{"formula": "PtNiGeSi", "sg": "Pm", "xc": "DFT-PBE", "formation energy from the elements [eV/atom]": -0.5}
{"formula": "Pb2ZrSnO6", "sg": "P4/mmm", "case": "at 16 gigapascals", "xc": "DFT-r2SCAN", "V/N [A^3/atom]": 13}
{"formula": "Fe7W", "sg": "Im-3m", "xc": "DFT-PBE", "magnetization M [μB/atom]": 1.7}
{"formula": "FeWSn2", "sg": "P21", "case": "+2.4% (010) biaxial strain, out-of-plane dimension fixed", "xc": "DFT-PBEsol", "near-Fermi-level density of states (DOS, window half-width ≈ 0.2 eV) [states/eV per atom]": 0.801, "spin polarisation near the Fermi level [%]": -47.60, "maximum site-projected spin moment [Bohr magnetons]": 2.244, "strain energy [meV atom⁻¹]": 18.60, "average in-plane stress (tensile positive) [GPa]": 6.332}
{"formula": "ScYOsMg", "sg": "F-43m", "xc": "DFT-r2SCAN", "V/N [A^3/atom]": 20}
{"formula": "Sc4GaN5", "sg": "Immm", "xc": "DFT-r2SCAN", "me* [m_0]": 0.32}
{"formula": "Sr2FeI6", "sg": "Fm-3m", "xc": "DFT-PBE", "calculated smallest valence-to-conduction band gap at the same k-point [eV]": 0.650}
{"formula": "Ga3AlN4", "sg": "Pm", "case": "Pm-type order, 42% pairs of dissimilar atoms", "xc": "DFT-PBEsol", "cell parameter a [angstrom]": 5.476, "b-axis length [angstrom]": 3.164, "unit-cell parameter c [angstrom]": 10.28, "calculated density [g/cm3]": 5.446, "mean NN distance [angstrom]": 1.918}
{"formula": "La2Ni3Zn3Si3", "sg": "P-62m", "xc": "DFT-PBE", "formation energy from the elements [eV/atom]": -0.5}
{"formula": "Na2BiSbO6", "sg": "R3", "xc": "GW (G₀W₀@PBE)", "calculated bandgap energy [eV]": 3.3}
{"formula": "LaGaIn2O6", "sg": "R3", "xc": "DFT-PBE", "arithmetic mean of the Voigt and Reuss shear moduli [GPa]": 51.96, "modulus of elasticity (Hill average) [GPa]": 137.9, "c11 [GPa]": 239.7, "c12 [GPa]": 127.4, "c13 [GPa]": 78.80}
{"formula": "AgAu2N", "sg": "P4/mmm", "case": "+1% (001) biaxial strain", "xc": "DFT-PBEsol", "remark": "doubtful; without LO-TO splitting", "top zone-centre optical mode [cm⁻¹]": 481}
{"formula": "SnPtSe4", "case": "sheet", "xc": "DFT-PBEsol", "ionization potential (IP) [eV]": 5.5}
{"formula": "Fe3NiO4", "sg": "Pmmm", "case": "+1% (001) biaxial strain", "xc": "PET-OMat-S (machine-learned potential)", "strain energy [meV atom⁻¹]": 1.225, "average in-plane stress (tensile positive) [GPa]": 1.854}
{"formula": "trigonal tellurium", "case": "uniaxial strain ∥ [1-100]: +2.25%, transverse dimensions constant", "xc": "DFT-PBEsol", "remark": "without LO-TO splitting", "top zone-centre optical mode [cm⁻¹]": 127, "observed": "unstrained Te (P3221): highest zone-centre phonon 142 cm⁻¹ (Raman)"}
{"formula": "LiMn5O7F", "sg": "R3m", "xc": "DFT-r2SCAN", "magnetization M [μB/atom]": 1.5}
{"formula": "Mg2CdSnSe4", "sg": "Pmm2", "xc": "vdW-DF", "V/N [A^3/atom]": 32}
{"formula": "cubic perovskite BaMoO3", "xc": "DFT-PBEsol", "cell parameter a [angstrom]": 4.016, "calculated density [g/cm3]": 7.213, "mean NN distance [angstrom]": 2.174, "shortest O–neighbor distance in the first coordination shell [angstrom]": 2.008, "longest O bond length in the first coordination shell [angstrom]": 2.008, "observed": "a = 4.04 Å (perovskite type), density 7.079 g/cm³ (perovskite type, X-ray cell volume)"}
{"formula": "Ti6GaBSb", "sg": "P-6", "case": "at 16 GPa", "xc": "DFT-PBE", "volume change [%]": -9.629}
{"formula": "Hf5O4N", "sg": "R-3m", "xc": "DFT-r2SCAN", "near-Fermi-level density of states (DOS, window half-width ≈ 0.2 eV) [states/eV per atom]": 0.337}
{"formula": "B2 RuSc", "sg": "Pm-3m", "xc": "DFT-r2SCAN", "remark": "without LO-TO splitting", "top zone-centre optical mode [cm⁻¹]": 219}
{"formula": "Nb2Sn2S6TeSe", "sg": "P3m1", "xc": "rVV10", "V/N [A^3/atom]": 23}
{"formula": "TiMn5Sn2", "sg": "Amm2", "case": "+3% (100) biaxial strain, out-of-plane dimension fixed", "xc": "DFT-PBE", "remark": "doubtful", "mean NN distance [angstrom]": 2.584, "shortest Ti–neighbor distance in the first coordination shell [angstrom]": 2.517, "longest Ti bond length in the first coordination shell [angstrom]": 3.118}
{"formula": "1T-platinum disulphide", "sg": "P-3m1", "case": "-1.2% (0001) biaxial strain", "xc": "rev-vdW-DF2", "V/N [A^3/atom]": 18, "observed": "unstrained PtS2 (P-3m1): volume 18.26 Å³/atom (diffraction)"}
{"formula": "BaPbTi2O6", "sg": "P4/mmm", "xc": "DFT-r2SCAN", "remark": "doubtful", "me* [m_0]": 0.69}
{"formula": "Mo3VS8", "sg": "Pmm2", "case": "-0.5% (010) biaxial strain", "xc": "PBE+D3(BJ)", "near-Fermi-level density of states (DOS, window half-width ≈ 0.4 eV) [states/eV per atom]": 0.244, "strain energy [meV atom⁻¹]": 0.653, "average in-plane stress (tensile positive) [GPa]": -1.312}
{"formula": "KLaZr2O6", "sg": "I-42m", "case": "-2.4% (001) biaxial strain", "xc": "DFT-PBEsol", "me* [m_0]": 1.10}
{"formula": "VSi", "sg": "Fm-3m", "xc": "PW91", "near-Fermi-level density of states (DOS, window half-width ≈ 0.2 eV) [states/eV per atom]": 1.005, "average Fermi velocity [10⁵ m/s]": 3.528}
{"formula": "Sn3Ge3N8", "sg": "P-6", "xc": "DFT-PBE", "remark": "doubtful", "directionally averaged hole effective mass (harmonic mean) [m_0]": 2.484}
{"formula": "BaAgAs", "sg": "P63/mmc", "case": "under uniaxial strain of -0.75% in the [0001] direction", "xc": "SevenNet-l3i5+D3(BJ) (machine-learned potential)", "strain energy [meV atom⁻¹]": 0.226, "σ (uniaxial, tension positive) [GPa]": -0.359}
{"formula": "3R-MoSSe", "case": "-1% (0001) biaxial strain", "xc": "DFT-PBE", "directionally averaged hole effective mass (harmonic mean) [m_0]": 0.850}
{"formula": "orthorhombic perovskite rubidium niobate", "case": "-1.5% (001) biaxial strain", "xc": "DFT-PBE", "calculated smallest valence-to-conduction band gap at the same k-point [eV]": 3.714}